{"formula": "Ca1 Cu6 Si2", "sg": "P4/mmm", "xc": "r2SCAN", "average volume per atom [Å³ per atom]": 14.0}
{"formula": "inverse spinel MgFe2O4", "sg": "Imma", "xc": "rigid-ion Morse (force field)", "average volume per atom [Å³ per atom]": 10.0, "experiment": "MgFe2O4 (P4122): volume = 9.98 Å³/atom (diffraction)"}
{"formula": "Hf1 La1 O6 Sb1", "sg": "P312", "case": "biaxially strained by +1% in the (11-20) plane", "xc": "LAK", "average volume per atom [Å³ per atom]": 14.8}
{"formula": "Ir3 Ru1 S8", "sg": "R-3", "xc": "SevenNet-0 (machine-learned potential)", "average volume per atom [Å³ per atom]": 15.6}
{"formula": "Ir1 U1", "sg": "P2_1/c", "xc": "CHGNet 0.3.0 (machine-learned potential)", "average volume per atom [Å³ per atom]": 20.3, "experiment": "Ir1 U1 (P21): volume = 20.57 Å³/atom (diffraction)"}
{"formula": "CsCdP3O6", "sg": "R3", "xc": "LDA", "average volume per atom [Å³ per atom]": 15.9}
{"formula": "Nb3 Ni4 Ru5", "sg": "Pmmm", "case": "biaxially strained by -2% in the (100) plane", "xc": "PET-MAD-S 1.6 (machine-learned potential)", "average volume per atom [Å³ per atom]": 13.2}
{"formula": "Pb1 S4 Tl2 Zn2", "sg": "C2/m", "xc": "PBEsol", "average volume per atom [Å³ per atom]": 24.0}